DFT results

Formula; Symmetry; System; experiment; Functional; Remark; Result
RuCo2NiSi8; P2/m, #10; -0.5% (001) biaxial strain; -; PBE; -; density of electronic states g(E) within roughly 0.4 eV on either side of the Fermi level 0.339 states/eV per atom
ordered NbWS2.5Te0.5Se; Pm, #6; -; -; rSCAN; -; density of electronic states g(E) within roughly 0.4 eV on either side of the Fermi level 0.317 states/eV per atom
CoHg3O4; Cm, #8; -; -; PBEsol+U; -; "density of electronic states g(E) within roughly 0.4 eV on either side of the Fermi level 0.259 states/eV per atom; largest local magnetic moment (spin contribution) 2.885 μ_B"
CaPb2; P63/mmc; on the lattice of CaIn2; -; optB88-vdW; -; "density of electronic states g(E) within roughly 0.4 eV on either side of the Fermi level 0.460 states/eV per atom; largest normal-mode wavenumber at the simulation cell's Brillouin-zone center 171.5 cm⁻¹"
V3WO8; Cmmm, #65; using the Nb3WO8 cell parameters; -; r2SCAN; -; "density of electronic states g(E) within roughly 0.4 eV on either side of the Fermi level 0.367 states/eV per atom; spin polarisation of the electronic states near the Fermi level 99.28 %; largest local magnetic moment (spin contribution) 1.765 μ_B"
Nb2Pb4C3Ge3; P3m1, #156; -; -; LDA; -; density of electronic states g(E) within roughly 0.4 eV on either side of the Fermi level 0.446 states/eV per atom
SrY2CoO5; Immm, #71; ferromagnetic; -; PBEsol; -; "density of electronic states g(E) within roughly 0.4 eV on either side of the Fermi level 0.175 states/eV per atom; spin polarisation of the electronic states near the Fermi level -45.49 %; largest local magnetic moment (spin contribution) 1.703 μ_B"
Ag12Sn3Sb; Pmm2; +1.6% uniaxial strain along [001]; -; LDA; -; density of electronic states g(E) within roughly 0.4 eV on either side of the Fermi level 0.268 states/eV per atom
Co3NiSi8; Cmmm, #65; uniaxially strained by +2% along [100]; -; LDA (VWN); -; density of electronic states g(E) within roughly 0.4 eV on either side of the Fermi level 0.287 states/eV per atom
RuCuAl12; Amm2; -; -; LDA; -; density of electronic states g(E) within roughly 0.4 eV on either side of the Fermi level 0.412 states/eV per atom
tetragonal Mn2Sb; -; -0.8% (001) biaxial strain; unstrained Mn2Sb (P4/nmm): ordered moment = 2.13 μB (single crystal, for Mn, single-crystal neutron diffraction extrapolated to 0 K); PBE; -; "density of electronic states g(E) within roughly 0.4 eV on either side of the Fermi level 0.843 states/eV per atom; largest local magnetic moment (spin contribution) 3.257 μ_B; energy relative to the unstrained structure 0.998 meV per atom; mean in-plane stress σ_∥ (positive = tensile) -1.406 GPa"
Ru3NiPt2Al6; Cmmm, #65; -; -; LDA; -; density of electronic states g(E) within roughly 0.4 eV on either side of the Fermi level 0.294 states/eV per atom
Na9Ga4; Cmcm, #63; +3% (001) biaxial strain, out-of-plane dimension fixed; -; PBEsol; doubtful; density of electronic states g(E) within roughly 0.4 eV on either side of the Fermi level 0.408 states/eV per atom
HfZr2NbO8; Pmm2, #25; +1.2% (001) biaxial strain; -; WC; doubtful: the average over energy may be far from the value at the Fermi level itself, and can even change the other way; density of electronic states g(E) within roughly 0.4 eV on either side of the Fermi level 0.253 states/eV per atom
Ti3CN2; C2/c; -; -; LDA; -; density of electronic states g(E) within roughly 0.4 eV on either side of the Fermi level 0.345 states/eV per atom
ordered ReSe0.5Te1.5; P21/m, #11; -; -; optB88-vdW; -; density of electronic states g(E) within roughly 0.4 eV on either side of the Fermi level 0.603 states/eV per atom
HfCoNiSi2; I-4m2, #119; -; -; PBEsol; -; "density of electronic states g(E) within roughly 0.4 eV on either side of the Fermi level 0.653 states/eV per atom; spin polarisation of the electronic states near the Fermi level 0.59 %; largest local magnetic moment (spin contribution) 0.175 μ_B; energy relative to the Cccm ordering 15.79 meV per atom"
CsMnP; P4/nmm, #129; alternating spin-up and spin-down (100) planes; CsMnP (P4/nmm): ordered moment = 3.55 μB (for Mn, at 5 K, by neutron diffraction, on a powder); PBEsol; -; "density of electronic states g(E) within roughly 0.4 eV on either side of the Fermi level 0.673 states/eV per atom; largest local magnetic moment (spin contribution) 2.633 μ_B; energy referenced to the solution from a ferromagnetic initial guess -7.21 meV per Mn atom"
LiSr3IrO6; R-3c; +1% biaxial strain in the (0001) plane; -; PBEsol; -; "density of electronic states g(E) within roughly 0.4 eV on either side of the Fermi level 0.401 states/eV per atom; spin polarisation of the electronic states near the Fermi level -48.06 %; largest local magnetic moment (spin contribution) 1.072 μ_B; energy relative to the unstrained structure 1.708 meV per atom; mean in-plane stress σ_∥ (positive = tensile) 2.276 GPa"
Mn2PtPd; Pmmm, #47; -; Mn2PtPd (L1_0 (CuAu-I type), Pt/Pd disordered, P4/mmm): ordered moment = 4.093 μB (for Mn, 296 K, neutron powder diffraction); PBE; -; "density of electronic states g(E) within roughly 0.4 eV on either side of the Fermi level 0.500 states/eV per atom; largest local magnetic moment (spin contribution) 3.713 μ_B"
HfNb3O8; Immm; -2.4% biaxial strain in the (001) plane, other dimensions held; -; PBE; -; density of electronic states g(E) within roughly 0.4 eV on either side of the Fermi level 0.429 states/eV per atom
Sr4Fe4O11; Cmmm, #65; -; ordered moment = 3.55 μB (for Fe, the largest, as the other Fe site stays paramagnetic); rev-vdW-DF2+U; -; "density of electronic states g(E) within roughly 0.4 eV on either side of the Fermi level 0.085 states/eV per atom; spin polarisation of the electronic states near the Fermi level 82.55 %; largest local magnetic moment (spin contribution) 4.144 μ_B"
WReS3Te; P21/m, #11; -; -; vdW-DF-C09; -; density of electronic states g(E) within roughly 0.4 eV on either side of the Fermi level 0.378 states/eV per atom
BaPtP; P213, #198; uniaxially strained by +3% along [111]; -; r2SCAN; -; "density of electronic states g(E) within roughly 0.4 eV on either side of the Fermi level 0.392 states/eV per atom; energy relative to the unstrained structure 6.727 meV per atom; stress along the uniaxial loading direction (positive for tension) 3.106 GPa"